Calculated properties

* C12H16AuNS [P-1]: r²SCAN+rVV10 atomic volume 9.6 Å^3/atom
* Y3ScAl4 [P4/mmm]: r²SCAN atomic volume 22.3 Å^3/atom
* Y5Pt2Au2 [Cmce]: r²SCAN atomic volume 24.2 Å^3/atom
* WMo3Te4Se4 [P3m1]: r²SCAN+rVV10 atomic volume 23.0 Å^3/atom
* Fe3Al [P2/m]: r²SCAN atomic volume 12.2 Å^3/atom
* C22H36N2O8S2 [P-1]: r²SCAN+rVV10 atomic volume 8.6 Å^3/atom
* AlSb2O6 [P321]: r²SCAN atomic volume 11.1 Å^3/atom
* C28H34 [P-1]: r²SCAN+rVV10 atomic volume 8.4 Å^3/atom [experiment: volume = 8.90 Å³/atom (120 K, diffraction)]